Computed values

* Cd4TeSeS2 (Cm): MS2 (remark: doubtful: it includes the strain energy of another functional's geometry) E_form -0.54 eV atom⁻¹
* WMo2VTe8 (Pm): SevenNet-l3i5 (machine-learned potential) (remark: doubtful: it includes the strain energy of another functional's geometry) E_form -0.24 eV atom⁻¹
* AuInCr4S8 (F-43m): DFT (LDA) (remark: doubtful: it includes the strain energy of another functional's geometry) E_form -0.62 eV atom⁻¹
* BaSrPb2O6 (P4/mmm): RPBE (remark: doubtful: it includes the strain energy of another functional's geometry) E_form -1.43 eV atom⁻¹
* WC2SiO8 (Pm): DFT (r2SCAN) E_form -1.24 eV atom⁻¹
* Cs2Sn2Cl3Br3 (P4mm): DFT (r2SCAN) (remark: doubtful: it includes the strain energy of another functional's geometry) E_form -1.54 eV atom⁻¹
* stannite-type Cu2ZnSnS4: SCAN (remark: doubtful: it includes the strain energy of another functional's geometry) E_form -0.56 eV atom⁻¹; vs experiment: Cu2ZnSnS4 (I-4): formation enthalpy -467.6 kJ/mol
* NiPdGeSi (Pmn21): DFT (PBEsol) E_form -0.48 eV atom⁻¹
* LaZn2AlAs (P4/nmm): DFT (PBEsol) E_form -0.47 eV atom⁻¹
* ordered PbS0.75Se0.25 (Imm2): DFT (PBE) (remark: doubtful: it includes the strain energy of another functional's geometry) E_form -0.51 eV atom⁻¹
* ordered Si0.625Ge0.375 (P-43m): PET-OMAD-S (machine-learned potential) E_form 0.01 eV atom⁻¹
* Ag4PdAuSn2 (Pm): TPSS (remark: doubtful: it includes the strain energy of another functional's geometry) E_form -0.15 eV atom⁻¹
* CsTlI3 (Pm-3m): SevenNet-l3i5 (machine-learned potential) E_form -0.97 eV atom⁻¹
* In2GaSb3 (Imm2): DFT (LDA) (remark: doubtful: it includes the strain energy of another functional's geometry) E_form -0.07 eV atom⁻¹
* SrFeSiO2 (P4/mmm): DFT (PBE) E_form -0.66 eV atom⁻¹
* Cd4SSe2Te (P3m1): LAK (remark: doubtful: it includes the strain energy of another functional's geometry) E_form -0.75 eV atom⁻¹
* PbCO4 (P4/nbm): DFT (PBE) E_form -0.77 eV atom⁻¹
* InGaAlP3 (P3m1): DFT (r2SCAN) E_form -0.51 eV atom⁻¹
* In4AlAsSb4 (P4mm): DFT (LDA) E_form 0.08 eV atom⁻¹
* In6Ga2Te7S (Amm2): DFT (PBE) E_form -0.30 eV atom⁻¹
* Pt6PbSi2 (P-62m): optB88-vdW (remark: doubtful: it includes the strain energy of another functional's geometry) E_form -0.20 eV atom⁻¹
* La2Au4AgPb (R-3m): RPBE+D3 (remark: doubtful: it includes the strain energy of another functional's geometry) E_form -0.72 eV atom⁻¹
* ordered Mg0.5Zn0.5La3 (P4/mmm): PET-OMAD-S (machine-learned potential) E_form -0.16 eV atom⁻¹
* B2 W0.5Mo0.5: DFT (PBEsol) (remark: doubtful: it includes the strain energy of another functional's geometry) E_form -0.01 eV atom⁻¹
* AgNbO3 (Fd-3m): DFT (PBE) E_form -1.80 eV atom⁻¹
* Sc3In2AlN6 (Cm): revTPSS (remark: doubtful: it includes the strain energy of another functional's geometry) E_form -1.06 eV atom⁻¹
* AgBiSe2 (P3m1): DFT (PBE) E_form -0.15 eV atom⁻¹; vs experiment: AgBiSe2 (P-3m1): formation enthalpy -94.1 kJ/mol (298 K, EMF)
* Zr10AlSi6Sn (P-31m): vdW-DF-cx E_form -0.74 eV atom⁻¹
* CdZrCSe (P3m1): DFT (PBEsol) E_form 0.09 eV atom⁻¹
* ScTaCd2As2 (F222): PBE+SOC (remark: doubtful: it includes the strain energy of another functional's geometry) E_form -0.05 eV atom⁻¹
* NaSn2As2 (R-3m): DFT (LDA) E_form -0.28 eV atom⁻¹
* Mg3Pb2SiCl18, sheet: PBEsol+D3(BJ) E_form -1.33 eV atom⁻¹